Task: estimate the AM05 result for intermetallic WMo2 (P-3m1).
Answer: DOS within ~0.2 eV of EF 0.559 states/eV per atom and Fermi velocity averaged over the Fermi surface 7.494 10⁵ m/s

Q: What does PET-OMat-S (machine-learned potential) give for nickel gallium antimonide (Ni3Ga2Sb2) (C2/m) (uniaxial strain ∥ [100]: -1.5%)?
A: The energy relative to the unstrained structure is 1.180 meV atom⁻¹ and the σ (uniaxial, tension positive) is -1.464 GPa.

Task: estimate the rVV10 result for a two-dimensional (2D) nanosheet of chromium molybdenum oxide (CrMoO6) (remark: doubtful).
Answer: electron affinity 7.71 eV

Q: What does SevenNet-l3i5 (machine-learned potential) give for RhAg2Cu2Al5 (Cm)?
A: The frequency of the lowest Γ-point optical mode (negative values denote imaginary frequencies) is 65.95 cm^-1.

Task: estimate the Stillinger-Weber (force field) result for Hg3ZnTe4 (P-4m2) (+2.4% biaxial strain in the (001) plane).
Answer: frequency of the lowest Γ-point optical mode (negative values denote imaginary frequencies) 34.79 cm^-1

Task: estimate the GFN1-xTB (tight binding) result for tungsten molybdenum rhenium sulfide (WMo2ReS8) (Pmm2) (remark: doubtful: it relaxed to a cell whose proportions differ from the given one's by over 8%).
Answer: computed band gap 0.00 eV

Task: estimate the HSE06@PBE result for ordered ZrS0.5Se1.5 (C2).
Answer: computed band gap 2.40 eV

Q: What does optB88-vdW give for titanium niobium silicide (TiNbSi2) (Immm) (uniaxial ε_[010] = -3.6%, ε⊥ = 0)?
A: The computed band gap is 0.00 eV.

Task: estimate the PET-MAD-S 1.6 (machine-learned potential) result for ordered Ga0.25Al0.75N (Pmm2).
Answer: cell volume per atom 10.7 Å^3/atom

Task: estimate the PET-MAD-S 1.6 (machine-learned potential) result for Al6N2As3Sb (P3m1).
Answer: C44 38.00 GPa, Voigt-Reuss-Hill Poisson ratio ν_VRH 0.335, aggregate compressional wave velocity VP 5.628 km/s, speed of sound (shear waves, polycrystal) 2.805 km/s and Debye temperature derived from elastic moduli 350.0 K

Q: What does MACE-MPA-0 (machine-learned potential) give for potassium aurate (Cmcm) (uniaxial ε_[001] = +2%, ε⊥ = 0)?
A: The energy relative to the unstrained structure is 3.914 meV atom⁻¹ and the σ (uniaxial, tension positive) is 2.990 GPa.

Task: estimate the GGA-PBE result for tungsten ruthenium silicide (WRuSi) (F-43m) (remark: doubtful).
Answer: DOS within ~0.2 eV of EF 0.078 states/eV per atom

Task: estimate the GGA-PBE result for intermetallic IrNi3 (R-3m).
Answer: E_form 0.06 eV/atom

Task: estimate the GGA-PBE result for Hf2S3O (P21) (-2.4% biaxial strain in the (001) plane).
Answer: cell volume per atom 18.6 Å^3/atom

Q: What does MACE-MPA-0 (machine-learned potential) give for ordered In0.5Al0.5Sb (R3m) (ε_biax = +0.75% in the (0001) plane)?
A: The energy relative to the unstrained structure is 1.036 meV atom⁻¹ and the average in-plane stress (tensile positive) is 0.663 GPa.

Q: What does GGA-PBE give for platinum palladium silicide (Pt3PdSi4) (Pm) (remark: doubtful: it includes the strain energy of another functional's geometry)?
A: The E_form is -0.60 eV/atom.

Q: What does GGA-PBE give for Ga2Al5As7 (C2) (+3% biaxial strain in the (100) plane, other dimensions held)?
A: The CBM effective mass is 0.07 mₑ.

Task: estimate the GGA-PBE result for ordered CdSe0.5Te0.5 (P-4m2).
Answer: computed band gap 0.40 eV

Q: What does LAK give for manganese vanadium arsenide (MnVAs2) (P-3m1)?
A: The total magnetic moment per atom is 1.07 μ_B/atom.

Task: estimate the revPBE result for ordered Ba0.5Sr0.5TiO3 (P4/mmm) (ε_biax = +1.2% in the (100) plane).
Answer: CBM effective mass 0.62 mₑ

Task: estimate the GGA-PBEsol result for lanthanum copper cobalt germanide (LaCuCoGe2) (I-4m2).
Answer: E_form -0.56 eV/atom

Q: What does r²SCAN give for ordered PbS0.25Se0.25Te0.5 (Pmm2) (ε_biax = -0.8% in the (010) plane)?
A: The longest Se–X distance (X = first-shell neighbor) is 3.186 Å.

Task: estimate the GW (G0W0 from LDA) result for ordered W0.5Mo0.5S2 (P-6m2) (ε_biax = +2.25% in the (0001) plane).
Answer: computed band gap 1.02 eV
Experimentally, unstrained W0.5Mo0.5S2 (alloy, P63/mmc) has a band gap of 1.4 eV (photoluminescence at ambient conditions).

Q: What does GFN1-xTB (tight binding) give for boron nitride (P-6m2) (ε_biax = +1.6% in the (0001) plane)?
A: The computed band gap is 3.85 eV.
Experimentally, unstrained BN (P-6m2) has an optical gap of 6.04 eV (deep-UV cryogenic micro-photoluminescence of the exciton).